Simulation summary

Within PBE0, CsGdCdSe3 (Cmcm) is found to have a spin magnetic moment of Gd of 7.01 μB.
Within revPBE, GdIn3 (Pm-3m) is found to have a spin magnetic moment of Gd of 7.04 μB.
Within r²SCANh, GdPt2 (Fd-3m) is found to have a spin magnetic moment of Gd of 7.13 μB.
Within BEEF-vdW, perovskite MnGdO3 is found to have a spin magnetic moment of Gd of 6.81 μB and a spin magnetic moment of Mn of 3.22 μB.
Within r2SCAN meta-GGA, cubic Laves phase Fe2Gd is found to have a spin magnetic moment of Gd of 7.62 μB and a spin magnetic moment of Fe of 2.64 μB.
Within DFT (PBE), GdNi (Cmcm) is found to have a spin magnetic moment of Gd of 6.98 μB and a spin magnetic moment of Ni of 0.04 μB. In the lab, GdNi (Cmcm) shows an ordered moment of 0.11 μB (orthorhombic CrB type, for Ni, 25 K, Ni L2).
Within PBE0, NbGdBa2O6 double perovskite (I4/m) is found to have a spin magnetic moment of Gd of 6.86 μB.
Within r2SCAN meta-GGA, orthorhombic ScGdS3 (Pnma) is found to have a spin magnetic moment of Gd of 6.98 μB.
Within HSEsol, orthorhombic PdGd (Cmcm) is found to have a spin magnetic moment of Gd of 7.11 μB.
tetragonal GdC2 was studied in PBE0, where its spin magnetic moment of Gd equals 6.96 μB.
tetragonal VGdO4 (I4_1/amd) was studied in r²SCANh, where its spin magnetic moment of Gd equals 6.90 μB.
orthorhombic PtGd (Pnma) was studied in revPBE, where its spin magnetic moment of Gd equals 6.97 μB.
orthorhombic ScGdO3 (Pnma) was studied in DFT (PBEsol), where its spin magnetic moment of Gd equals 6.77 μB.
Within BLYP, cubic Pd3Gd (Pm-3m) is found to have a spin magnetic moment of Gd of 6.93 μB.
hexagonal AgGdGe (P-62m) was studied in r2SCAN meta-GGA, where its spin magnetic moment of Gd equals 7.09 μB.
Within RPBE, orthorhombic GdSi (Pnma) is found to have a spin magnetic moment of Gd of 7.05 μB.
cubic Laves phase Al2Gd was studied in rVV10, where its spin magnetic moment of Gd equals 7.15 μB.
half-Heusler BiPdGd was studied in revPBE, where its spin magnetic moment of Gd equals 6.96 μB.
Within PBE+D3, BaGd2CuO5 (Pnma) is found to have a spin magnetic moment of Gd of 6.80 μB and a spin magnetic moment of Cu of 0.54 μB.
orthorhombic HgGdCsSe3 (Cmcm) was studied in HSE06 hybrid DFT, where its spin magnetic moment of Gd equals 7.01 μB.
C14 Ru2Gd was studied in rVV10, where its spin magnetic moment of Gd equals 7.00 μB and its spin magnetic moment of Ru equals 0.20 μB.
Within B3LYP, monoclinic GdCd4O10B3 (Cm) is found to have a spin magnetic moment of Gd of 6.85 μB.
Within r²SCAN0, GdAg2 (I4/mmm) is found to have a spin magnetic moment of Gd of 7.17 μB.
Within PBE+D3, rhombohedral GdFe3B4O12 (R32) (remark: D3 may have made this false) is found to have a spin magnetic moment of Gd of 6.81 μB and a spin magnetic moment of Fe of 3.77 μB.